Simulation summary

Calculations on GaIn2Y2N5 (R-3m, rhombohedral) with DD-PBE0+SOC yield a theoretical min. direct gap of 2.119 eV. With r²SCAN+SOC, we obtain for Y2PdAg (P4/mmm) (remark: doubtful) an average electron speed at the Fermi level of 5.184 10⁵ m/s. Calculations on Mo3Nb2W (Amm2, orthorhombic) with PET-MAD-S 1.6 (machine-learned potential) yield a bulk modulus B0 of 163 GPa. With HSE06, we obtain for kesterite-type SnZnCu2S4 (under uniaxial strain of +1% in the [001] direction) a ⟨ε⊥⟩ of -0.381 %. Calculations on Ga2CdTi (P4/mmm, tetragonal) with HSE06 (remark: without LO-TO splitting) yield a top zone-centre optical mode of 242 cm⁻¹. With PBEsol+SOC, we obtain for L10 CoFe (P4/mmm) a theoretical energy band gap of 0.00 eV. In experiments on CoFe (phase not stated), the band gap is 0 eV (metallic, no gap). Calculations on Cu2Ni3Ge (Cmmm, orthorhombic) with HSE06 yield a Debye temperature ΘD from the average sound velocity of 404.4 K. Calculations on COS (R3m, rhombohedral) (pressure: 3 GPa) with rVV10 yield a theoretical energy band gap of 4.01 eV. With MACE-MPA-0 (machine-learned potential), we obtain for CrCoO3 (R-3, rhombohedral) (remark: without LO-TO splitting) a top zone-centre optical mode of 632 cm⁻¹. With PBE0, we obtain for ZnO (R3m) a mean atomic volume of 11.9 Å^3/atom. Measurements on ZnO (P63mc) find a volume of 11.80 Å³/atom (diffraction). With r²SCAN, we obtain for Mg3V2O8 (Cmce) (+1.5% biaxial strain in the (100) plane) a minimum optical phonon frequency ω_min at the Γ point (imaginary modes negative) of 144.6 cm⁻¹, an average ε∞ of 3.540 and a long-wavelength refractive index n∞ averaged over polarisation directions of 1.881. Calculations on In4PAsSb2 (P3m1, trigonal) with PET-OMat-S (machine-learned potential) (remark: without LO-TO splitting) yield a top zone-centre optical mode of 281 cm⁻¹. Calculations on Cr3Si-type Nb3Si with PBEsol yield a mean atomic volume of 16.2 Å^3/atom. In the lab, Nb3Si (Pm-3m) shows a volume of 18.79 Å³/atom (diffraction). Calculations on Mg3PBr3 (Pm-3m, cubic) with r²SCAN yield a mean atomic volume of 22.8 Å^3/atom. Calculations on Sn5Ge4Si (Imm2, orthorhombic) with LDA (remark: doubtful: it includes the strain energy of another functional's geometry) yield a ΔHf of 0.07 eV per atom. With PBEsol, we obtain for Al5Sb3Te3 (Pmm2, orthorhombic) a minimum optical phonon frequency ω_min at the Γ point (imaginary modes negative) of 30.88 cm⁻¹. Calculations on InHgCsF6 (P312, trigonal) with PBEsol yield a polycrystalline shear modulus in the Voigt-Reuss-Hill approximation of 7.95 GPa, a Young's modulus (Voigt–Reuss–Hill average) of 21.61 GPa, a second-order elastic constant C11 of 49.67 GPa, a second-order elastic constant C12 of 35.44 GPa and a second-order elastic constant C13 of 16.55 GPa. Calculations on Al2GaInN4 (R3m, rhombohedral) with PBEsol yield a theoretical energy band gap of 1.01 eV. With HISS, we obtain for Au3Hf (I4/mmm, tetragonal) a theoretical energy band gap of 0.00 eV. With LDA, we obtain for FeInF6 (P-1, triclinic) a maximum local spin moment of 3.877 μB. Calculations on CuV2C (R-3m, rhombohedral) (constrained to the V2RhC lattice) with LDA yield an average DOS within approximately ±0.2 eV of the Fermi level of 0.744 states/eV per atom and an average electron speed at the Fermi level of 2.798 10⁵ m/s. Calculations on SnZrSSe3 (P3m1, trigonal) (pressure: 1.5 GPa) with HSE06+D3 yield a mean atomic volume of 24.1 Å^3/atom. With PBEsol+SOC, we obtain for BiLi2Rb (Pmmn, orthorhombic) a polycrystalline shear modulus in the Voigt-Reuss-Hill approximation of 9.47 GPa, a Young's modulus (Voigt–Reuss–Hill average) of 23.42 GPa, a Voigt-Reuss-Hill Poisson ratio ν_VRH of 0.237, a longitudinal sound speed in the polycrystalline material of 2.559 km/s, a polycrystalline shear wave velocity of 1.503 km/s and a Debye temperature ΘD from the average sound velocity of 158.7 K. With HSE06, we obtain for In2AuPd (P4/mmm, tetragonal) (pressure: 15 GPa) a minimum optical phonon frequency ω_min at the Γ point (imaginary modes negative) of 80.64 cm⁻¹. With AM05, we obtain for AlCuNi (Amm2, orthorhombic) a ΔHf of -0.14 eV per atom. With DD-RSH-CAM, we obtain for Zn2HgCdSe4 (P-42m, tetragonal) (constrained to the CdHgZn2S4 lattice) a theoretical min. direct gap of 2.073 eV. Calculations on Pt2Mo-type Ni2Mo (-3% (001) biaxial strain) with r²SCAN yield a lattice parameter along the a axis of 2.518 Å, a unit-cell edge length b of 3.526 Å, a lattice constant c of 7.848 Å, a D_calc of 10.17 g cm⁻³, a mean nearest-neighbour distance of 2.501 Å and a shortest Mo–neighbor distance in the first coordination shell of 2.518 Å. Calculations on RbCO3 (R-3c, rhombohedral) (constrained to the CsCO3 lattice) with HSE06 yield a theoretical energy band gap of 0.00 eV. Calculations on Rb2InLaS4 (P2/m) with r²SCAN yield a mean atomic volume of 28.3 Å^3/atom. Calculations on SnCdF6 (P312, trigonal) with r²SCAN+D3(BJ) yield a ΔHf of -2.65 eV per atom. Calculations on CdCu2GeSeTe3 (Cm, monoclinic) (-1.5% (001) biaxial strain) with MACE-MPA-0 (machine-learned potential) (remark: without LO-TO splitting) yield a top zone-centre optical mode of 212 cm⁻¹. With PBEsol, we obtain for SnCuAg2 (P2/m, monoclinic) (constrained to the Ag2CuAl lattice) a mean nearest-neighbour distance of 2.734 Å and an average Sn-site bond length (12 nearest neighbors) of 2.770 Å.